Simulation summary

| crystal | space group | system | method | remark | calculated VBM–CBM gap [eV] | observed |
|---|---|---|---|---|---|---|
| WMoTe4 | - | atomically thin sheet | revTPSS | - | 1.2 | - |
| GaSbTe3 | R3m, rhombohedral | - | r2SCAN+rVV10 | - | 0.0 | - |
| Ga2SeS | - | atomically thin sheet | HSE06 | - | 3.0 | - |
| Ti5Mo2C3N4 | Cm | +3% biaxial strain in the (001) plane | PBE | - | 0.0 | - |
| TiMo2SnTe8 | C2/m | - | PBEsol | - | 0.0 | - |
| Sn2Ge3Se5 | C2/m, monoclinic | - | HSE06 | doubtful: the gap is so narrow that the bands may be crossed or inverted | 0.0 | Sn0.40Ge0.60Se (Pnma): band gap 1.05 eV (nanostructure, diffuse reflectance) |
| VNiSi | F-43m, cubic | - | PBE+SOC | - | 0.0 | - |
| BN | P-6m2 | +3% biaxial strain in the (0001) plane | rev-vdW-DF2 | - | 4.1 | unstrained BN (P-6m2): optical gap 6.04 eV (deep-UV cryogenic micro-photoluminescence of the exciton) |
| Ga4TeSe3 | P3m1, trigonal | -0.5% biaxial strain in the (0001) plane | GW (G0W0@PBE) | - | 1.3 | - |
| CrTaS4 | P-6m2, hexagonal | - | rSCAN | - | 0.0 | - |
| Mg2HfGeO6 | R3 | - | GW (G0W0@PBEsol) | - | 5.7 | - |
| HfSn3S8 | - | atomically thin sheet | HSE06@PBE | - | 1.7 | - |